{"compound": "Be2Ni3Sb2", "space_group": "R-3m, rhombohedral", "method": "r²SCAN", "ΔE_f [eV per atom]": -0.28}
{"compound": "RbMnO2", "space_group": "I-42d", "method": "r2SCAN+rVV10", "ΔE_f [eV per atom]": -1.89}
{"compound": "NbTaZrB4", "space_group": "Imm2, orthorhombic", "method": "GGA-PBE", "ΔE_f [eV per atom]": -0.88}
{"compound": "InCaBr3", "space_group": "Cmcm, orthorhombic", "method": "r2SCAN+rVV10", "ΔE_f [eV per atom]": -1.68}
{"compound": "RbBF4 (rubidium tetrafluoroborate)", "space_group": "F-43m, cubic", "method": "r²SCAN", "ΔE_f [eV per atom]": -3.21, "expt.": "RbBF4 (Pnma): formation enthalpy -1880 kJ/mol, or -3.247 eV/atom (298.15 K, National Bureau of Standards critical evaluation of thermochemical measurements)"}
{"compound": "IrNi2W", "space_group": "I4/mmm, tetragonal", "method": "r²SCAN", "ΔE_f [eV per atom]": -0.09}
{"compound": "SnMg3Li2Te2", "space_group": "P3m1, trigonal", "method": "r²SCAN", "ΔE_f [eV per atom]": -0.78}
{"compound": "CdPoO3", "space_group": "Pna2_1, orthorhombic", "method": "GGA-PBEsol", "ΔE_f [eV per atom]": -1.09}
{"compound": "Zr4OCl4", "space_group": "R-3m, rhombohedral", "method": "r2SCAN+D4", "ΔE_f [eV per atom]": -2.03}
{"compound": "Ni3AsP2", "space_group": "Cmc2_1, orthorhombic", "system": "spin-restricted", "method": "r²SCAN", "ΔE_f [eV per atom]": -0.38}
{"compound": "EuBeBF7", "space_group": "R3m, rhombohedral", "method": "r²SCAN", "ΔE_f [eV per atom]": -3.45}
{"compound": "Hf3Sc2Bi2S12", "space_group": "C2/m, monoclinic", "method": "r2SCAN+rVV10", "ΔE_f [eV per atom]": -1.51}